First-principles data

crystal; symmetry; system; measured; theory; remark; result
LiMnS2; C2/m; at 6 GPa; -; PET-OMat-S (machine-learned potential); -; volume 13.6 Å³/atom
TaCoSi; P-42m; -; -; TASK; doubtful; refractive index at 193 nm 1.859
CaRh3Ge2; P6/mmm; -; -; HSE; -; volume 17.0 Å³/atom
Si3GeC4; Amm2; at 12 GPa; -; r²SCAN; -; calculated smallest direct gap 2.994 eV
Zr2S3Se; Fmm2; at 16 GPa; -; rVV10; -; "longest distance from Se to its first shell of neighbours 2.350 Å; change in volume -12.13 %"
MgTi2O4; Cmcm; -3% biaxial strain in the (001) plane; -; GFN1-xTB (tight binding); -; calculated band gap 0.00 eV
Hg2C; Fm-3m; -; -; HSE; -; volume 17.8 Å³/atom
CoPtRu2Si5; P3m1; -; -; PET-OMat-S (machine-learned potential); -; volume 14.8 Å³/atom
SrZrTi2O7; C2; -; -; MACE-MPA-0+D3(BJ) (machine-learned potential); -; "shear modulus (Hill average) 30.55 GPa; Young's modulus (Hill average) 82.94 GPa; Poisson's ratio (Hill average) 0.357; longitudinal speed of sound in a polycrystal 5.947 km/s; transverse speed of sound in a polycrystal 2.802 km/s; elastic Debye temperature 380.7 K"
Ta6CP5; Amm2; -; -; GGA-PBEsol; -; density of states within about 0.4 eV of the Fermi level 0.286 states/eV per atom
ZrPt5Cu2; I4/mmm; -; -; HSE; -; volume 14.9 Å³/atom
Pb6SiO8; F-43m; -; -; r²SCAN; -; calculated smallest direct gap 2.790 eV
La3Sc3P2As3Sb; Cm; -; -; HSE; -; formation energy -1.53 eV/atom
Cd2GeSiN4; I-42m; -; -; r²SCAN; -; calculated band gap 0.79 eV
ludlockite PbFe4As10O22; -; -; volume 15.02 Å³/atom (diffraction); rVV10; not the ground state; volume 15.1 Å³/atom
PNO2F6; C2/m; -; -; rev-vdW-DF2; doubtful; "lattice constant a 8.672 Å; lattice constant c 4.851 Å"
MgZrPdAg; F-43m; -; -; GGA-PBEsol; -; lowest optical phonon at the zone centre (negative if imaginary) 82.28 cm⁻¹
Cs2PtBr6; Fm-3m; on the lattice of Cs2NpBr6; -; MACE-MPA-0 (machine-learned potential); -; "longitudinal speed of sound in a polycrystal 1.637 km/s; transverse speed of sound in a polycrystal 1.001 km/s; elastic Debye temperature 95.12 K"
Y2Co4Si3P; P4mm; spins alternating (100) planes; -; GGA-PBEsol; -; calculated band gap 0.00 eV
Mo3Sb7; Im-3m; -1% uniaxial strain along [001]; -; PET-OMat-S (machine-learned potential); -; volume 22.5 Å³/atom
Ti2Ag2CoCuAl2; P-4m2; -; -; r²SCAN; doubtful; elastic Debye temperature 331.7 K
Sr2ScTaO6; P4/mmm; on the lattice of Ba2ScTaO6; -; r²SCAN; -; calculated smallest direct gap 1.983 eV
Nb2AlN; P6_3/mmc; +2.4% biaxial strain in the (10-10) plane; -; r²SCAN; -; volume 14.3 Å³/atom
RTP (RbTiPO5); -; at 5 GPa; RbTiPO5 (Pna21) at ambient pressure: volume 13.91 Å³/atom (293 K, diffraction); r²SCAN; -; volume 13.3 Å³/atom